First-principles data

According to r²SCAN0, HeCs₂SiF₆ (#71) has a net spin moment of 0.00 μ_B/atom.

According to PBE, PrOs₄Si₂ (#136) (remark: 4f moments left out) has a net spin moment of 0.00 μ_B/atom.

According to r²SCAN+rVV10, Tl₂PdI₄Cl₂ (#7) has a net spin moment of 0.00 μ_B/atom.

According to r²SCAN+D4, AgPaSe₃ (#63) has a net spin moment of 0.00 μ_B/atom.

According to PBEsol, Ti₆Sn₂N (#164) has a net spin moment of 0.00 μ_B/atom.

According to r2SCAN, BaPdPo (#194) has a net spin moment of 0.00 μ_B/atom.

According to PBE, Ag₂BaSe₂ (#164) has a net spin moment of 0.00 μ_B/atom.

At the PBE level, K4LiIO6 (C2/m) shows a net spin moment of 0.00 μ_B/atom.

According to r2SCAN, MoMn₄SiB₂ (#140) has a net spin moment of 0.00 μ_B/atom.

According to r2SCAN, LuYN₂ (#166) has a net spin moment of 0.00 μ_B/atom.

At the r²SCAN+rVV10 level, TlPaS₃ (#221) shows a net spin moment of 0.00 μ_B/atom.

At the r2SCAN level, U2NiSi3 (Fmmm) (remark: the magnetic order is undecided) shows a net spin moment of 0.43 μ_B/atom.

At the r²SCAN+D4 level, PtTe2 (P-3m1) shows a net spin moment of 0.00 μ_B/atom.

According to r2SCAN, Rh5Ga2Ge (Pbam) has a net spin moment of 0.00 μ_B/atom.

At the r2SCAN level, strontium orthovanadate (#166) shows a net spin moment of 0.00 μ_B/atom.

At the r2SCAN level, Eu₂Ti₂O₅S₂ (#139) (remark: the magnetic order is undecided) shows a net spin moment of 1.09 μ_B/atom.

According to r2SCAN, Li₃BaCd (#8) has a net spin moment of 0.06 μ_B/atom.

At the r2SCAN level, RaNbF6 (R-3m) (remark: the magnetic order is undecided) shows a net spin moment of 0.12 μ_B/atom.

According to r2SCAN, Lu₄IrBi₂ (#140) (remark: the magnetic order is undecided) has a net spin moment of 0.10 μ_B/atom.

At the r2SCAN level, U2ReIr (Pmm2) shows a net spin moment of 0.01 μ_B/atom.

At the r2SCAN level, Rh₆Cd₂B (#225) shows a net spin moment of 0.00 μ_B/atom.

According to r²SCAN+rVV10, La₂GeCl₂ (#164) has a net spin moment of 0.00 μ_B/atom.

At the PBE level, Cs₂PdP₂ (#63) shows a net spin moment of 0.00 μ_B/atom.

At the r²SCAN+rVV10 level, MoSi₃N₄F₄ (#160) shows a net spin moment of 0.00 μ_B/atom.

At the r2SCAN level, Cs₃AuCl₂ (#123) shows a net spin moment of 0.00 μ_B/atom.

At the r2SCAN level, KOs₂O₆ (#123) (remark: the magnetic order is undecided) shows a net spin moment of 0.00 μ_B/atom.

According to PBE, CeB3CN3 (P-62c) has a net spin moment of 0.00 μ_B/atom.

According to PBE, NdMg₃ (#221) (remark: 4f moments left out) has a net spin moment of 0.00 μ_B/atom.

When MnPdGe (P-62m) is measured, the net moment is 1.17 μB/atom (at 6 K). According to r2SCAN, MnPdGe (#62) (remark: the magnetic order is undecided) has a net spin moment of 0.00 μ_B/atom.

According to r2SCAN, Ti₂CH (#227) has a net spin moment of 0.00 μ_B/atom.

At the r²SCAN+U level, CuVF7 (Imma) shows a net spin moment of 0.00 μ_B/atom.

At the r2SCAN level, Na₄NiO₄ (#137) shows a net spin moment of 0.00 μ_B/atom.